Simulation summary

[r²SCAN] tetragonal NbTe₄ (niobium tetratelluride) (P4/mcc, #124): atomic volume = 30.2 A^3/atom [lab value: volume = 28.88 Å³/atom (diffraction)]
[r2SCAN+rVV10] monoclinic RbAuSe₃ (C2/c, #15): atomic volume = 29.6 A^3/atom
[r2SCAN+rVV10] rhombohedral Al₃RhO₆ (R3̄, #148): atomic volume = 9.0 A^3/atom
[HSE06+D3] rhombohedral NaSbTe₂ (R3̄m, #166): atomic volume = 29.1 A^3/atom
[r2SCAN+rVV10] CmBr3 (Cmcm): atomic volume = 29.2 A^3/atom
[PBEsol] tetragonal Ti₅FeGe₂ (P4̄m2, #115): atomic volume = 14.4 A^3/atom
[r²SCAN] tetragonal TiTa₃Se₂ (P4mm, #99): atomic volume = 19.2 A^3/atom
[LDA] monoclinic NaCrTiO₄ (P2₁/m, #11): atomic volume = 11.2 A^3/atom
[r²SCAN] tetragonal SiO₂ (silicon dioxide) (I4/m, #87): atomic volume = 19.5 A^3/atom [lab value: SiO2 (P3221): volume = 12.58 Å³/atom (298 K, diffraction)]
[r²SCAN] triclinic Li₂Cr₂Si₂O₁₁ (P1, #1): atomic volume = 14.0 A^3/atom
[PBEsol] LaHf3N5 (Cm): atomic volume = 14.0 A^3/atom
[r²SCAN] tetragonal La₅Pd₂Pb (I4/mcm, #140): atomic volume = 30.3 A^3/atom
[r2SCAN+rVV10] triclinic PbC₆ClF (P1, #1): atomic volume = 14.1 A^3/atom
[r²SCAN] orthorhombic EuPdIn₄ (Cmcm, #63): atomic volume = 23.9 A^3/atom
[r²SCAN] triclinic Fe₂CrSe₄ (P1̄, #2): atomic volume = 19.7 A^3/atom
[r²SCAN] orthorhombic Ti₂NiB₂ (Immm, #71): atomic volume = 10.4 A^3/atom
[r²SCAN] LiMn6Ga4Sn2 (Amm2): atomic volume = 16.4 A^3/atom
[r2SCAN+U] trigonal KLa₂FeO₄ (P3̄m1, #164): atomic volume = 18.5 A^3/atom
[r2SCAN+rVV10] cubic K₂Pt (Fm3̄m, #225): atomic volume = 34.8 A^3/atom
[r2SCAN+rVV10] hexagonal Na₆CaSe₄ (P6₃mc, #186): atomic volume = 26.7 A^3/atom
[r2SCAN+rVV10] triclinic CsAgSiCl₆ (P1̄, #2): atomic volume = 28.0 A^3/atom
[r²SCAN] cubic YCu₄In (F4̄3m, #216): atomic volume = 15.4 A^3/atom
[r2SCAN+rVV10] Ba3P14 (R32): atomic volume = 26.3 A^3/atom [lab value: Ba3P14 (P21/c): volume = 24.94 Å³/atom (diffraction)]
[r²SCAN] KMgIr4ZnAs2 (P4/mmm), no spin: atomic volume = 18.3 A^3/atom